| Formula | Space group | System | Theory | Average volume per atom [Å^3/atom] | experimental value |
|---|---|---|---|---|---|
| molybdenum hexafluoride | #162 | at 1.5 GPa | r2SCAN+D3(BJ) | 12.6 | MoF6 (Pnma) at ambient pressure: volume = 14.84 Å³/atom (diffraction) |
| SbOI3 | #12 | - | r2SCAN+D3(BJ) | 31.5 | - |
| Sr2PdLi | #123 | - | vdW-DF2 | 32.0 | - |
| C16H6F4N2O2 | #14 | - | HSE06+D3(BJ) | 10.5 | volume = 10.29 Å³/atom (100 K, diffraction) |
| Pb4CdTe5 | #139 | +2% (001) biaxial strain | HSE | 34.6 | - |
| chlorothiazide form I (C7H6ClN3O4S2) | - | +0.5% (001) biaxial strain | PET-OMAD-S+D3(BJ) (machine-learned potential) | 11.1 | unstrained C7H6ClN3O4S2 (P1): volume = 11.34 Å³/atom (130 K, diffraction) |
| NbW2Mo4 | #12 | uniaxial strain ε = -1.6% along [001] | PET-MAD-S 1.6 (machine-learned potential) | 16.0 | - |
| CoFe7 | Fm-3m | - | SevenNet-0 (machine-learned potential) | 11.6 | - |
| RaNiCl6 | #166 | - | HSE | 26.1 | - |
| La2MnO4 | #139 | - | GGA-PBEsol | 13.2 | - |
| LaZr2Al | #63 | - | MACE-MPA-0 (machine-learned potential) | 25.8 | - |
| CrVZrN3 | P3m1 | -0.75% biaxial strain in the (0001) plane | LDA | 9.2 | - |
| TaRh6Au2 | #71 | - | GGA-PBEsol | 14.8 | - |
| W3Co2Al3 | P-62m | - | r2SCAN+rVV10 | 14.2 | - |
| C3H5Cl5NNb | #33 | - | r2SCAN+rVV10 | 16.9 | volume = 18.20 Å³/atom (293 K, diffraction) |
| UCo4Pb | #216 | - | r²SCAN | 14.0 | - |